At the r²SCAN+rVV10 level, the (11-20) trigonal Sn2In3Zn2N7 surface (space group No. 143) shows a surface energy γ of 1.63 J m⁻².

According to r2SCAN meta-GGA, monoclinic aluminum tantalate (space group No. 13) has a mean atomic volume of 10.0 Å³/atom. In the lab, AlTaO4 (C2/m) shows a volume of 11.73 Å³/atom (diffraction).

According to HSE06 hybrid DFT, Ca5Si2O8(O2) (space group P21/c) has a theoretical electronic band gap of 4.74 eV.

According to r2SCAN meta-GGA, the (1 1 0) tetragonal HfSr2Si8O20 surface (space group No. 97) (remark: may be polar) has a surface energy γ of 1.79 J m⁻².

At the r2SCAN meta-GGA level, a neutral missing nitrogen atom (V_N) in cubic Hf7YbO6N6 (space group No. 205) (N-rich) shows an energy of formation of 4.37 eV.

At the r2SCAN meta-GGA level, monoclinic PtNiCs4As4 (space group No. 12) shows a shear modulus μ of 10 GPa and an elastic modulus of 25 GPa.

At the r2SCAN meta-GGA level, CTGS (CTGS) shows an E_f of -2.91 eV atom⁻¹.

At the r2SCAN meta-GGA level, alpha-quartz-type iron phosphate shows a largest site-resolved magnetic moment of 3.76 μB, a magnetic polarization J of 0.00 T and a ferromagnetic stabilization energy relative to the lowest competing magnetic order of -24 meV per magnetic atom. Experimentally, FePO4 (Pnma) has an ordered moment of 4.15 μB (for Fe, at 2 K, by neutron diffraction, on a powder).